First-principles data

Within PBE0+D3(BJ)-ATM, HfSiO4 (space group P63mc) is found to have a calculated lowest direct bandgap of 7.062 eV.
Within LDA, trigonal CuYTe2 (space group P3m1, no. 156) (biaxial ε_∥ = +2.4%, (10-10) plane) is found to have a calculated lowest direct bandgap of 1.130 eV.
monoclinic TaLaBa2O6 (space group C2/m, no. 12) (ε_biax = +2% in the (001) plane, all other strains zero) was studied in PBEsol0, where its calculated lowest direct bandgap equals 5.776 eV.
Within HSE06@PBE, rhombohedral SnBaF6 (space group R-3, no. 148) is found to have a calculated lowest direct bandgap of 7.772 eV.
Within PBE0, tetragonal GaAlCu2S4 (space group I-4, no. 82) (biaxial ε_∥ = -3%, (001) plane) is found to have a calculated lowest direct bandgap of 3.211 eV.
monoclinic CdBe3O4 (space group Pm, no. 6) (in the Be3ZnO4 lattice) was studied in GGA-PBEsol, where its calculated lowest direct bandgap equals 2.482 eV.
tetragonal HgCu2SiSe4 (space group I-4, no. 82) (under an applied pressure of 1 GPa) was studied in PBE+D3(BJ), where its calculated lowest direct bandgap equals 0.198 eV.
Within B3LYP, wurtzite GaAs (uniaxial [0001] strain of +2.4%) is found to have a calculated lowest direct bandgap of 1.390 eV. In experiments on unstrained GaAs (F-43m), the band gap is 1.42 eV (298 K, direct).
tetragonal SnZr2SiO8 (space group I-4m2, no. 119) (biaxial ε_∥ = +2%, (001) plane) was studied in GGA-PBEsol, where its calculated lowest direct bandgap equals 3.231 eV.
half-Heusler LuNiBi (space group F-43m) (-1% biaxial strain in the (001) plane) was studied in HSE (remark: doubtful: the run may have ended in a false, metastable or unconverged electronic or spin state), where its calculated lowest direct bandgap equals 1.084 eV.
Within HSE, trigonal Cd2SrAs2 (space group P-3m1, no. 164) is found to have a calculated lowest direct bandgap of 0.867 eV.
tetragonal Na3AsS4 (space group P-421c, no. 114) was studied in HSE06@PBE, where its calculated lowest direct bandgap equals 2.537 eV.
rhombohedral Sb2SSeTe (space group R3m, no. 160) (biaxial ε_∥ = -1.5%, (0001) plane) was studied in GW (G0W0@PBE) (remark: doubtful: the step to a band edge, which was taken from another method's bands, may not hold here), where its calculated lowest direct bandgap equals 0.347 eV.
h-BN (space group P63/mmc, no. 194) was studied in GW (G0W0@PBE), where its calculated lowest direct bandgap equals 4.907 eV. When BN (hexagonal (layered), P63/mmc) is measured, the smallest direct gap is 6.42 eV (film, 300 K, photocurrent excitation spectroscopy).
orthorhombic ordered Sn0.5Si0.5O2 (space group Cmmm, no. 65) was studied in HSE06@PBE, where its calculated lowest direct bandgap equals 3.661 eV.
Within GW (G0W0@LDA), BaZrO2Se (space group P4/mmm) is found to have a calculated lowest direct bandgap of 2.951 eV.
trigonal ordered Hg0.5Mg0.5Se (space group P3m1, no. 156) was studied in WC, where its calculated lowest direct bandgap equals 0.203 eV.
Within GGA-PBE, Mg3Al2N4 (space group C2/c) (+1.2% uniaxial strain along [100]) is found to have a calculated lowest direct bandgap of 2.653 eV.
Ge5Si9 (space group Cm) (+2.4% shear strain between [001] and [010]) was studied in HSE06@PBE, where its calculated lowest direct bandgap equals 1.537 eV.
tetragonal TiPbO3 (space group P4/mbm, no. 127) was studied in HSE, where its calculated lowest direct bandgap equals 2.781 eV.
tetragonal ordered Zr0.25Ti0.75O2 (space group P-4m2, no. 115) was studied in PBE+U, where its calculated lowest direct bandgap equals 2.775 eV.
Within HSE, orthorhombic MoW3Se4Te4 (space group Pmm2, no. 25) (uniaxial [001] strain of -2%) is found to have a calculated lowest direct bandgap of 1.354 eV.
A two-dimensional structure of Zr2HfSe6 was studied in HSE, where its calculated lowest direct bandgap equals 1.967 eV.
Within GGA-PBEsol, orthorhombic NbTaCs2O6 (space group Pmm2, no. 25) (ε_biax = -3.6% in the (001) plane, all other strains zero) is found to have a calculated lowest direct bandgap of 2.609 eV.
Within PBE0@PBE, rhombohedral ordered Ga0.5Al1.5O3 (space group R-3, no. 148) (biaxial ε_∥ = +2%, (0001) plane) is found to have a calculated lowest direct bandgap of 6.489 eV. Measurements on Ga0.5Al1.5O3 (alloy, R-3c) find a band gap of 7.88 eV (film, XPS energy-loss onset).
Ge2SeTe (space group Pmn21) (+1.12% shear strain between [001] and [010]) was studied in GW (G0W0@PBEsol), where its calculated lowest direct bandgap equals 0.877 eV.
orthorhombic VTaK2O6 (space group Amm2, no. 38) (biaxial ε_∥ = -0.75%, (001) plane) was studied in GGA-PBEsol, where its calculated lowest direct bandgap equals 2.414 eV.
Within LDA, BiSbO4 (space group Cmmm) is found to have a calculated lowest direct bandgap of 1.785 eV.
rhombohedral Al2YLaO6 (space group R32, no. 155) was studied in HSE06@PBE, where its calculated lowest direct bandgap equals 6.731 eV.
Within HSEsol, orthorhombic TiMgGeO5 (space group Amm2, no. 38) is found to have a calculated lowest direct bandgap of 4.563 eV.
AlSb (space group F-43m) (+3% biaxial strain in the (110) plane, other dimensions held) was studied in HSE06@PBE, where its calculated lowest direct bandgap equals 1.324 eV. In experiments on unstrained AlSb (F-43m), the smallest direct gap is 2.3 eV.
monoclinic SnZnCu2SSe3 (space group Cm, no. 8) (ε_biax = +3% in the (001) plane, all other strains zero) was studied in HSE, where its calculated lowest direct bandgap equals 0.562 eV. As measured, Cu2ZnSn(S0.25Se0.75)4 (alloy, kesterite, I-4) has an optical gap of 1.1 eV (film, solar cell absorber, S/(S+Se) ratio by EDS, external quantum efficiency).